{"formula": "strontium peroxide", "sg": "Pa-3", "measured": "SrO2 (I4/mmm): volume 13.76 Å³/atom (diffraction)", "xc": "PET-OMat-S (machine-learned potential)", "volume per atom [Å³ per atom]": 16.4}
{"formula": "PbSn2O6", "sg": "Cm", "xc": "r²SCAN", "volume per atom [Å³ per atom]": 13.4}
{"formula": "Sn2CdPbTe4", "sg": "C2/m", "xc": "GGA-PBEsol", "shear modulus (VRH average) [GPa]": 20.15, "VRH Young's modulus [GPa]": 52.99, "Poisson's ratio (Hill)": 0.315, "longitudinal sound speed in the polycrystalline material [km s⁻¹]": 3.208, "aggregate shear-wave velocity VS [km s⁻¹]": 1.668, "Debye temperature ΘD from the average sound velocity [K]": 177.7}
{"formula": "PbScIO6", "sg": "P312", "xc": "GGA-PBEsol", "hole conductivity effective mass (directional harmonic mean) [m₀]": 0.640, "shear modulus (VRH average) [GPa]": 37.30, "VRH Young's modulus [GPa]": 98.60, "single-crystal elastic constant C11 [GPa]": 187.6, "single-crystal elastic constant C12 [GPa]": 106.3}
{"formula": "AlCoGe", "sg": "P4/nmm", "case": "+1% (110) biaxial strain", "xc": "r2SCAN+rVV10", "total magnetic moment per atom [μB/atom]": 0.19}
{"formula": "ZnAg2SiS2TeSe", "sg": "Cm", "xc": "GGA-PBEsol", "aggregate shear-wave velocity VS [km s⁻¹]": 1.875, "Debye temperature ΘD from the average sound velocity [K]": 221.1}
{"formula": "ZnCu6Au", "sg": "P4/mmm", "xc": "optB88-vdW", "average DOS within approximately ±0.2 eV of the Fermi level [states/eV per atom]": 0.259}
{"formula": "Pd3TeS5", "sg": "Cm", "xc": "vdW-DF-cx", "volume per atom [Å³ per atom]": 18.4}
{"formula": "AlAgZr2", "sg": "P4/mmm", "xc": "r²SCAN", "volume per atom [Å³ per atom]": 19.4}
{"formula": "Si6CSn3Ge2", "sg": "C2", "xc": "PET-OMAD-S (machine-learned potential)", "shear modulus (VRH average) [GPa]": 38.11, "VRH Young's modulus [GPa]": 98.32, "maximum zone-centre phonon frequency ω_max of the modelled cell [cm⁻¹]": 619.7, "excess enthalpy over a mechanical mixture of C2 Si6CGe5 and C2 Si6CSn5 [meV atom⁻¹]": 42.13, "Poisson's ratio (Hill)": 0.290, "longitudinal sound speed in the polycrystalline material [km s⁻¹]": 5.401}
{"formula": "Ge2Sn4Se5Te", "sg": "P3m1", "case": "-0.5% (11-20) biaxial strain", "xc": "r²SCAN", "strain perpendicular to the (11-20) plane [%]": 0.272}
{"formula": "wurtzite zinc selenide", "case": "at 3 gigapascals", "measured": "ZnSe (wurtzite, P63mc) at ambient pressure: band gap 2.8 eV", "xc": "GGA-PBEsol", "calculated direct band gap [eV]": 1.445}
{"formula": "sodium bismuth fluoride", "sg": "P4/mmm", "xc": "SevenNet-l3i5 (machine-learned potential)", "incompressibility [GPa]": 58}
{"formula": "CuPt4", "sg": "Fmmm", "xc": "HSE", "calculated energy gap [eV]": 0.00}
{"formula": "vacancy-ordered double perovskite cesium zirconium bromide", "measured": "Cs2ZrBr6 (Fm-3m): optical gap 3.76 eV (nanostructure, UV-visible absorption onset)", "xc": "HSE", "calculated direct band gap [eV]": 3.885}
{"formula": "ZnAuLaSb2", "sg": "P3m1", "xc": "GGA-PBEsol", "volume per atom [Å³ per atom]": 26.8}
{"formula": "TaIrSi", "sg": "F-43m", "case": "-3% uniaxial strain along [111]", "measured": "unstrained TaIrSi (Pnma): volume 14.64 Å³/atom (diffraction)", "xc": "HSE", "volume per atom [Å³ per atom]": 16.9}
{"formula": "CdAg2Se4", "sg": "I4_1/a", "xc": "optB88-vdW", "average DOS within approximately ±0.4 eV of the Fermi level [states/eV per atom]": 0.383}
{"formula": "Al2GaN3", "sg": "P3m1", "case": "at 1.5 gigapascals", "measured": "Al2GaN3 (alloy, P63mc): band gap 4.87 eV (film, optical transmittance and reflectance)", "xc": "r2SCAN0", "calculated direct band gap [eV]": 5.468}
{"formula": "3R-copper gallium oxide", "case": "under uniaxial strain of -0.8% in the [0001] direction", "measured": "unstrained CuGaO2 (R-3m): volume 11.32 Å³/atom (diffraction)", "xc": "MACE-MPA-0 (machine-learned potential)", "volume per atom [Å³ per atom]": 11.4}
{"formula": "NiSi2", "sg": "I4/mcm", "case": "on the lattice of NiAl2", "xc": "WC", "average DOS within approximately ±0.2 eV of the Fermi level [states/eV per atom]": 0.445}
{"formula": "ordered In0.75Ga0.25As", "sg": "Amm2", "xc": "r²SCAN", "remark": "without LO-TO splitting", "highest phonon wavenumber at q = 0 (without LO–TO splitting) [cm⁻¹]": 230}
{"formula": "AuNi4Hf", "sg": "F-43m", "xc": "PET-OMat-S (machine-learned potential)", "remark": "without LO-TO splitting", "highest phonon wavenumber at q = 0 (without LO–TO splitting) [cm⁻¹]": 368}
{"formula": "Pb3HgS3Te", "sg": "Pmm2", "xc": "r²SCAN", "lowest optical phonon frequency at Γ (imaginary shown as negative) [cm⁻¹]": -27.27}
{"formula": "Ti2WIn", "sg": "P4/mmm", "xc": "HSE03+SOC", "single-crystal elastic constant C13 [GPa]": 103.8, "single-crystal elastic constant C33 [GPa]": 192.7, "single-crystal elastic constant C44 [GPa]": 76.10, "Poisson's ratio (Hill)": 0.289, "longitudinal sound speed in the polycrystalline material [km s⁻¹]": 5.081, "aggregate shear-wave velocity VS [km s⁻¹]": 2.769}
{"formula": "C15 YIr2", "sg": "Fd-3m", "measured": "volume 17.75 Å³/atom (diffraction)", "xc": "r²SCAN", "volume per atom [Å³ per atom]": 17.9}
{"formula": "InCuAuHf", "sg": "F-43m", "xc": "GGA-PBEsol", "incompressibility [GPa]": 144}
{"formula": "K3Cs5S2Se2", "sg": "Cm", "case": "under uniaxial strain of +2.4% in the [100] direction", "xc": "DD-RSH-CAM", "calculated direct band gap [eV]": 4.066}
{"formula": "Sc3La2P4As", "sg": "Imm2", "case": "+2.4% biaxial (010) strain at constant perpendicular cell length", "xc": "r²SCAN", "average DOS within approximately ±0.2 eV of the Fermi level [states/eV per atom]": 0.070, "E_strained − E_unstrained [meV atom⁻¹]": 16.54, "average in-plane stress (tensile positive) [GPa]": 4.507}
{"formula": "Y2InSn", "sg": "Amm2", "xc": "GGA-PBEsol", "lowest optical phonon frequency at Γ (imaginary shown as negative) [cm⁻¹]": 61.21, "λ": 0.327, "electronic mean free path ℓ at 300 K [nm]": 5.888}
{"formula": "BaCuSn", "sg": "P-6m2", "case": "on the lattice of BaAuSn", "xc": "GGA-PBEsol", "remark": "doubtful: it relaxed to a cell whose proportions differ from the given one's by over 8%", "average DOS within approximately ±0.2 eV of the Fermi level [states/eV per atom]": 0.561, "Fermi velocity averaged over the Fermi surface [10⁵ m/s]": 4.254, "free-carrier plasma energy averaged over all directions [eV]": 3.248, "unscreened plasma energy in the basal plane [eV]": 2.772, "free-carrier plasma energy in the c direction [eV]": 4.036, "direction-averaged ρλ [10⁻¹⁶ Ω m²]": 24.80}
{"formula": "Sc3As2S", "sg": "P-3m1", "case": "+3.6% (0001) biaxial strain", "xc": "PET-OMAD-S (machine-learned potential)", "lowest optical phonon frequency at Γ (imaginary shown as negative) [cm⁻¹]": 113.5}